First-principles data

ordered AgIn₀.₅Al₀.₅O₂(112̄0) surface (space group P3̄m1, #164) | r2SCAN meta-GGA | surface formation energy 0.77 J/m^2
CuAlSeS (space group I2₁2₁2₁, #24) | r2SCAN with independent particles and HSE06's gap, where absorption reaches 1 per μm | photon energy at which the absorption coefficient reaches 1 μm⁻¹ 2.84 eV
Na₂ZnSi₃O₈ (space group P2₁, #4) | HSE06, of the electrons alone, at long wavelengths | birefringence Δn 0.022 | refractive index (RI) 1.544
Sc₂O₃ (space group R3̄c, #167) | PBE0 | volume 11.6 Å³ per atom; vs experiment: Sc2O3 (Ia-3): volume = 11.80 Å³/atom (diffraction)
YAG (Y₃Al₅O₁₂) | r2SCAN meta-GGA | vertical energy gap from the conduction band edge to the next band up 0.28 eV | minimum energy spacing between the highest and second-highest valence bands near the band edge 0.00 eV | lowest hole effective mass in any crystal direction 3.50 m_e | mh* along the heaviest direction 3.50 m_e | depth of the highest opposite-spin valence state below the valence band maximum 0.00 eV | energy separation to the next band at the valence band maximum 0.00 eV
Zn2GaO2N (space group Cmc21) | HSE06 hybrid DFT | net spin moment 0.00 Bohr magnetons per atom
ScHfRu₂ (space group Fm3̄m, #225) | r2SCAN meta-GGA | enthalpy of formation -0.79 eV atom⁻¹
TiV₃B₈ (space group P6/mmm, #191) | r2SCAN meta-GGA | volume 7.9 Å³ per atom